When Ba2WO5 (Cmc21) is calculated with DD-RSH-CAM with spin-orbit coupling, the calculated bandgap is 6.24 eV. In the lab, Ba2WO5 (Pnma) shows a band gap of 3.9 eV (powder, UV-vis diffuse reflectance). We ran HSE06 on Ag₃SnGe₄P₆ (Fmm2, no. 42) and found that its calculated bandgap is 0.65 eV. When B2SbP (I-42d) is calculated with HSE06, the calculated bandgap is 1.54 eV. We ran HSE06 on the barium ruthenium oxide BaRuO₄ (Pnma, no. 62) and found that its calculated bandgap is 2.42 eV. When La2BiO2 (I4/mmm) is calculated with r2SCAN+rVV10, the calculated bandgap is 0.00 eV. When InSnTaO6 (P321) is calculated with DD-r2SCANH with spin-orbit coupling, the calculated bandgap is 5.34 eV. When the Cs-Sn-Bi compound CsSnBi (Cmc2₁, no. 36) is calculated with HSE06, the calculated bandgap is 0.30 eV. When LiGaGe₂As₄ (I4̄2m, no. 121) is calculated with r2SCAN, the calculated bandgap is 0.16 eV.